Calculated properties

Formula, Space group, System, Theory, Remark, Result, measured
Pt3 Se4, #141, -, TM, -, density of states within about 0.4 eV of the Fermi level 0.341 states/eV per atom, -
Br2 Sn1, #176, -, DFT-HSE06, -, calculated band gap 3.36 eV, "Br2 Sn1 (Pnma): band gap 3.4 eV (powder, 300 K, diffuse reflectance)"
Cr1 Cs1 Se2(11-20) surface, #166, 5.8 Å film, DFT-PBEsol, -, largest spin moment on one atom 3.040 μB, -
O8 Ti1 Zr3, #65, -, DFT-HSE06, -, calculated widest gap near the Fermi level 4.225 eV; calculated gap between filled and empty levels 4.225 eV, -
Al5 As1 P2 Sb2(11-20) surface, #160, 8.2 Å film, DFT-HSE06, -, surface energy 0.64 J/m², -
Mo2 S1 Te7 W2, #1, "Sb(Te) (site 6 of 7), 1 in 14", DFT-HSE06, -, calculated gap between filled and empty levels 0.000 eV, -
Hg2 Se1 Te3 Zn2(11-20) surface, #156, 8.7 Å film, HSEsol, -, calculated band gap 1.80 eV, -
Cu3Mo2O9, P-1, "Cr substituting for Mo (site 2 of 2), 1 in 4", PBE0, -, calculated widest gap near the Fermi level 3.806 eV; calculated gap between filled and empty levels 3.806 eV; net spin moment of the cell 5.994 μB; largest spin moment on one atom 0.748 μB, -
Ge1 Mo1 Pt2 Si2(010) surface, #26, 9.3 Å film, TM, -, density of states within about 0.2 eV of the Fermi level 0.537 states/eV per atom, -
rhombohedral Bi2Se3, -, "Ir substituting for Bi, 1 in 14", PET-OMAD-S (machine-learned potential), doubtful: it includes the strain energy of another functional's geometry, substitution energy 1.14 eV, -
CdHgTe2, P3121, "neutral Te vacancy, 36-atom cell", DD-PBE0, -, calculated widest gap near the Fermi level 1.291 eV; calculated gap between filled and empty levels 1.291 eV, -
Al1 As4 Ga7 P4, #156, "Ge(As) (site 4 of 4), 1 in 12", TPSS, doubtful: it includes the strain energy of another functional's geometry, substitution energy 1.19 eV, -
Cs1 Gd1 Te3 Zn1, #63, "I(Te) (4-fold site), 1 in 18", DFT-PBEsol, -, net spin moment of the cell 41.04 μB; largest spin moment on one atom 6.842 μB, -
CuNi2GeO6, R3, -, DFT-PBEsol, -, calculated band gap 0.00 eV, -
K2CuCoH6, -, "(11-20) film, about 11 Å thick (on the ordered crystal's own axes), with F for the outermost H", HISS, -, calculated smallest direct gap 2.759 eV, -
C4 Co3 Nb1, #221, -, DFT-HSE06, -, bulk modulus 289 GPa, -
Mg2RuGa3, R-3m, "Zn substituting for Ga, 1 in 12", r2SCAN+D3(BJ), -, substitution energy -0.01 eV, -
Au5In5Sn2Bi3, R3m, -, r2SCAN+SOC, -, density of states within about 0.4 eV of the Fermi level 0.369 states/eV per atom, -
Ir1 Ni1 Sc1 Y1(110) surface, #216, 6.9 Å film, DFT-HSE06, doubtful: it includes the strain energy of another functional's geometry, surface energy 1.42 J/m², -
Al4 La2 Pt3 Sn1, #115, "Al(Pt)^0 (4-fold site), 30-atom cell, from the pure elements", DFT-HSE06, doubtful: it includes the strain energy of another functional's geometry, defect formation energy 1.36 eV, -
rhombohedral LaNiO3, -, -, DFT-r2SCAN, -, density of states within about 0.4 eV of the Fermi level 0.117 states/eV per atom; spin polarisation near the Fermi level 90.82 %; largest spin moment on one atom 1.008 μB, -
Ag4 Ca5 Pd1, #123, -, PET-OMAD-S (machine-learned potential), -, bulk modulus 44 GPa, -
B2 Mn6 Si1, #71, "V(Si)^0 (10-fold site), 36-atom cell", DFT-r2SCAN, -, density of states within about 0.4 eV of the Fermi level 0.716 states/eV per atom; spin polarisation near the Fermi level 21.34 %; net spin moment of the cell 43.17 μB; largest spin moment on one atom 2.416 μB, -
CaIn2PbBr6, R3, -, DFT-r2SCAN, -, energy of formation -1.40 eV per atom, -